Calculated properties

[PBE0] RbTlSe [R3m], on the lattice of RbTlS: calculated minimum direct band gap = 2.642 eV
[DFT-HSE06] BaSe2 [I4/mcm]: calculated minimum direct band gap = 2.400 eV
[r2SCAN0] CaSnO3 [Cmcm]: calculated minimum direct band gap = 5.502 eV
[DFT-HSE06] CsRbBr2F2 [I4mm], at 4 GPa: calculated minimum direct band gap = 3.957 eV
[DD-RSH-CAM] Al3As2Bi [Imm2], on the lattice of Al3As2Sb: calculated minimum direct band gap = 1.177 eV
[DFT-PBEsol] PtSiS [Pca21]: calculated minimum direct band gap = 1.757 eV
[RS-DDH] Na2LiTlI4 [Cmmm]: calculated minimum direct band gap = 4.768 eV
[DD-RSH-CAM] MgZnTe2 [P-4m2]: calculated minimum direct band gap = 2.999 eV
[DFT-HSE06] LiTiPtIn [F-43m]: calculated minimum direct band gap = 1.937 eV, orientationally averaged effective hole mass (harmonic average) = 0.877 mₑ
[LAK] CsLiS [P4/nmm]: calculated minimum direct band gap = 2.906 eV
[DFT-HSE06] pseudobrookite-type Al2TiO5, +0.75% biaxial strain in the (100) plane: calculated minimum direct band gap = 5.023 eV
[DD-RSH-CAM] ScAlN2 [R3m]: calculated minimum direct band gap = 4.901 eV
[HISS+SOC] Hg2Zn2SSe3 [R3m]: calculated minimum direct band gap = 0.854 eV, orientationally averaged effective hole mass (harmonic average) = 0.209 mₑ
[DFT-HSE06] chalcopyrite ZnSnAs2 [I-42d], -2.4% uniaxial strain along [001], other dimensions held: calculated minimum direct band gap = 0.717 eV, strain energy per atom = 4.360 meV atom⁻¹, axial stress under uniaxial loading (tensile positive) = -2.322 GPa; vs experimental value: unstrained ZnSnAs2 (I-42d): band gap = 0.7 eV
[DFT-HSE06] chalcopyrite MgSiAs2: calculated minimum direct band gap = 1.844 eV; vs experimental value: band gap = 1.83 eV
[DFT-r2SCAN] Cd3TeS2 [C2]: calculated minimum direct band gap = 1.028 eV
[HISS] Li2LaInTe4 [P2/m]: calculated minimum direct band gap = 0.831 eV
[r2SCANh] In2GaP3 [I-4m2], at 4 GPa: calculated minimum direct band gap = 2.018 eV
[WC] RbYS2 [R3m]: calculated minimum direct band gap = 2.895 eV
[HISS+SOC] BeZn3Te4 [R3m], +2.25% shear strain between [1-100] and [0001]: calculated minimum direct band gap = 2.643 eV
[r2SCANh] BaAl2SiSe6 [P1], +1.2% biaxial strain in the (010) plane: calculated minimum direct band gap = 3.621 eV
[DFT-HSE06] Mg5SSe3Te [R3m]: calculated minimum direct band gap = 2.330 eV
[DD-r2SCANH] 4H-SnS2 [P63mc], +2% biaxial strain in the (0001) plane, other dimensions held: calculated minimum direct band gap = 2.628 eV; vs experimental value: unstrained SnS2 (CdI2 type, P-3m1): smallest direct gap = 2.88 eV (single crystal, forbidden direct transitions, optical absorption)
[DFT-r2SCAN] MgGa2Se3Te [P1], -0.75% uniaxial strain along [010]: calculated minimum direct band gap = 2.190 eV